Crystal & Space group & Case & Functional & Result & measured \\
\hline
germanium diselenide & Ibam, no. 72 & - & r2SCAN+rVV10 & average volume per atom 29.0 Å3/atom & - \\
β-NaFeO2-type magnesium silicon nitride & - & - & GW (G₀W₀@r2SCAN) & theoretical band gap E$_g$ 6.30 eV & band gap 5.6 eV (wurtzite-type superstructure, orthorhombic, powder, X-ray absorption and emission spectroscopy) \\
K2NiF4-type VSr$_2$O$_4$ & - & - & HSE06 & largest atom-resolved magnetic moment 0.76 μ_B; magnetic polarization J 0.00 T & - \\
Ni2Pd6B & Fm-3m & u: 5.0, double counting: fixed, bands: pbesol, kelvin: 600 & PBEsol+DMFT at 600 K with U = 5 eV and a fixed double counting & magnetic-ion character at the poorer band edge in DMFT, set to 0 if gapless or if a wide band determines the gap 0.00 % & - \\